Al1 In3 O6 (R-3, rhombohedral) | DFT (PBEsol) | mean electron mass: 0.21 electron masses
GaNbO4 (I-4), +2% uniaxial strain along [110] | DFT (PBEsol) | volume: 25.0 Å³ per atom [experiment: unstrained GaNbO4 (C2): volume 12.59 Å³/atom (diffraction)]
Ag2 Ga1 In1 O4 (R-3m, rhombohedral), m/n superlattice, m = 2, n = 2 | hybrid DFT (HSE06) | calculated band gap: 1.70 eV
magnesium boronitride (P4/mmm, tetragonal), +1% isotropic strain within the (001) plane | PET-OMat-S (machine-learned potential) | energy relative to the unstrained cell: 1.623 meV/atom | mean in-plane stress, positive in tension: 2.340 GPa
Na3AgCl3Br (Pm-3m) | DFT (r2SCAN) | energy of formation: -1.67 eV per atom
Be1 Mn3 O6 (R3, rhombohedral) | DFT (PBEsol) | elastic constant C44: 67.58 GPa | largest spin moment on one atom: 3.352 μB | Poisson's ratio (Hill average): 0.207 | longitudinal speed of sound in a polycrystal: 6.984 km/s | transverse speed of sound in a polycrystal: 4.245 km/s | elastic Debye temperature: 671.9 K
Cd2 Fe3 Si1 (R-3m, rhombohedral) | DFT (PBEsol) | lowest optical phonon at the zone centre (negative if imaginary): 130.1 cm⁻¹
chalcopyrite magnesium silicon arsenide, +1.5% isotropic strain within the (001) plane | hybrid DFT (HSE06) | calculated smallest direct gap: 1.679 eV | energy relative to the unstrained cell: 2.399 meV/atom | mean in-plane stress, positive in tension: 1.080 GPa [experiment: unstrained MgSiAs2 (I-42d): band gap 1.83 eV]
Pb1 Pt1 Se1 (Pca2<sub>1</sub>, orthorhombic) | PET-MAD-S 1.6 (machine-learned potential) | shear modulus (Hill average): 44.72 GPa | Young's modulus (Hill average): 116.2 GPa | Poisson's ratio (Hill average): 0.299 | longitudinal speed of sound in a polycrystal: 3.612 km/s | transverse speed of sound in a polycrystal: 1.934 km/s | elastic Debye temperature: 228.5 K
Cr1 Ru1 Ta1 Ti1 (P4mm, tetragonal) | MACE-MPA-0 (machine-learned potential) (remark: without LO-TO splitting) | top optical phonon: 276 cm⁻¹
BN (F-43m) | WC | calculated band gap: 4.39 eV [experiment: band gap 6.2 eV (zincblende, 298 K)]
RuO2 (P42/mnm), +1.5% biaxial strain in the (110) plane | DFT (r2SCAN) | lowest optical phonon at the zone centre (negative if imaginary): 185.4 cm⁻¹